DFT results

Task: estimate the LDA result for CGe3Ta4 (P-43m).
Answer: formation energy 0.75 eV per atom

Q: What does LDA give for half-Heusler BiPtY (+0.8% uniaxial strain along [001])?
A: The volume is 24.2 Å³ per atom.

Q: What does GGA-PBEsol give for ordered OsGe0.25Si0.75 (R3) (-1.5% biaxial strain in the (11-20) plane)?
A: The lattice constant c is 8.240 Å, the density is 14.16 g/cm³, the mean distance to the nearest neighbour is 2.391 Å, the shortest distance from Os to its first shell of neighbours is 2.368 Å, the longest distance from Os to its first shell of neighbours is 2.959 Å and the strain normal to the (11-20) plane is 1.203 %.

Q: What does GLLB-SC give for InGa2P3 (I-4m2) (+4.5% shear strain between [100] and [001])?
A: The mean electron effective mass is 0.21 electron masses.

Q: What does LDA give for CdMnS2 (Cm) (-2.4% uniaxial strain along [010], other dimensions held)?
A: The largest spin moment on one atom is 4.423 μB.

Task: estimate the r²SCAN result for Al2C6Ta7Ti (P3m1) (-1% biaxial strain in the (0001) plane).
Answer: lattice constant a 3.089 Å, lattice constant c 24.31 Å, density 11.91 g/cm³, mean distance to the nearest neighbour 2.259 Å, shortest distance from C to its first shell of neighbours 2.108 Å and longest distance from C to its first shell of neighbours 2.241 Å

Q: What does rev-vdW-DF2 give for ordered SnWSe2.5Te1.5 (P3m1)?
A: The density is 7.661 g/cm³, the mean distance to the nearest neighbour is 2.728 Å, the lattice constant a is 3.565 Å, the lattice constant c is 27.24 Å and the mean distance from the Sn site to its 6 nearest neighbours is 2.859 Å.

Q: What does GGA-PBE give for ordered Ta1.5Nb0.5O5 (Amm2) (-3.6% biaxial strain in the (001) plane) (remark: doubtful)?
A: The hole mass (harmonic mean over directions) is 2.002 m_e.

Task: estimate the r²SCAN result for a 2D sheet of NiO4Pt.
Answer: ionization potential 7.64 eV

Q: What does SevenNet-l3i5 (machine-learned potential) give for CN2Nb2Ta (Cm)?
A: The shear modulus (Hill average) is 157.6 GPa, the Young's modulus (Hill average) is 401.1 GPa, the Poisson's ratio (Hill average) is 0.272, the longitudinal speed of sound in a polycrystal is 7.094 km/s, the transverse speed of sound in a polycrystal is 3.967 km/s and the elastic Debye temperature is 586.9 K.

Q: What does LDA give for N2TaW (P-6m2)?
A: The formation energy is -1.02 eV per atom.

Task: estimate the PBE+D3(BJ) result for V2O5 (P-1) (+2% biaxial strain in the (100) plane).
Answer: lattice constant a 4.178 Å, lattice constant b 6.711 Å, lattice constant c 6.826 Å, density 3.262 g/cm³, mean distance to the nearest neighbour 1.689 Å and shortest distance from O to its first shell of neighbours 1.599 Å
As measured, unstrained V2O5 (orthorhombic, Pmmn) has a density of 3.35 g/cm³ (theoretical density).

Q: What does MACE-MPA-0 (machine-learned potential) give for ZnAl2GeO6 (I4/m)?
A: The formation energy is -1.68 eV per atom.

Task: estimate the WC result for BiIn (P63/mmc).
Answer: bulk modulus 48 GPa

Task: estimate the GGA-PBEsol result for Cs2Pb2Cl3Br3 (P-4m2).
Answer: computed smallest direct gap 1.615 eV
When CsPbBr1.5Cl1.5 (alloy, Pnma) is measured, the band gap is 2.72 eV.

Q: What does SCAN give for ordered CoGe0.5Si0.5 (P4/mmm)?
A: The computed band gap is 0.00 eV.

Q: What does GGA-PBEsol give for HfSi5N8 (I-4)?
A: The formation energy is -1.15 eV per atom.

Task: estimate the HSE06@PBE result for Ca4I5P (I4/mmm) (on the lattice of Ca4AsI5).
Answer: computed smallest direct gap 3.019 eV

Q: What does r²SCAN give for AlPd3 (Pm-3m) (on the lattice of Ni3Al)?
A: The density of states within about 0.2 eV of the Fermi level is 0.563 states/eV per atom and the mean Fermi velocity is 4.733 10⁵ m/s.

Task: estimate the LDA result for a sheet of SnS (remark: without LO-TO splitting).
Answer: highest zone-center phonon frequency 297 cm⁻¹

Q: What does PET-OMAD-S (machine-learned potential) give for ordered LiCd0.5Zn0.5P (R3m) (-2% biaxial strain in the (0001) plane)?
A: The volume is 16.3 Å³ per atom.

Q: What does GGA-PBEsol give for H-phase AlCTi2 (remark: doubtful: it includes the strain energy of another functional's geometry)?
A: The formation energy is -0.75 eV per atom.

Q: What does GGA-PBEsol give for B2Mn (P6/mmm) (+0.8% biaxial strain in the (0001) plane)?
A: The lattice constant a is 3.012 Å, the lattice constant c is 2.867 Å, the density is 5.645 g/cm³, the mean distance to the nearest neighbour is 1.910 Å, the shortest distance from Mn to its first shell of neighbours is 2.254 Å and the longest distance from Mn to its first shell of neighbours is 2.254 Å.
Experiment gives unstrained B2Mn (P6/mmm) a = 3.006, c = 3.038 Å (powder, 300 K, X-ray diffraction) and a density of 5.344 g/cm³ (X-ray).

Task: estimate the PBE+D3(BJ) result for AuH4Na3O4 (Cm) (remark: doubtful: it includes the strain energy of another functional's geometry).
Answer: formation energy -1.04 eV per atom

Q: What does PW91 give for ordered Na0.4Li0.6F (I4/mmm) (-3% biaxial strain in the (001) plane)?
A: The mean electron effective mass is 0.83 electron masses.

Q: What does LDA give for AlCu2Ti3 (Pmmn) (+0.8% uniaxial strain along [010])?
A: The density of states within about 0.4 eV of the Fermi level is 0.636 states/eV per atom, the energy relative to the unstrained cell is 0.179 meV/atom and the uniaxial stress, positive in tension is 0.703 GPa.

Task: estimate the PET-OMat-S (machine-learned potential) result for B2 MnNi (-2% biaxial strain in the (001) plane) (remark: without LO-TO splitting).
Answer: highest zone-center phonon frequency 249 cm⁻¹

Q: What does r²SCAN+rVV10 give for ordered MgS0.25Se0.25Te0.5 (Amm2) (remark: doubtful: it includes the strain energy of another functional's geometry)?
A: The energy relative to the Pmm2 order is 5.997 meV/atom.

Q: What does MACE-MPA-0+D3(BJ) (machine-learned potential) give for MgScGaO4 (R3m)?
A: The elastic constant C44 is 69.39 GPa, the Poisson's ratio (Hill average) is 0.323, the longitudinal speed of sound in a polycrystal is 7.639 km/s, the transverse speed of sound in a polycrystal is 3.906 km/s and the elastic Debye temperature is 579.3 K.

Q: What does GGA-PBEsol give for MnNi3O4 (P2/m) (+1% biaxial strain in the (001) plane)?
A: The volume is 9.2 Å³ per atom.

Task: estimate the GGA-PBE result for Co2NiAs3 (P63/mcm).
Answer: volume 14.0 Å³ per atom

Task: estimate the GGA-PBE result for O5STi (Pnma) (+1.6% biaxial strain in the (100) plane, other dimensions held).
Answer: computed band gap 2.11 eV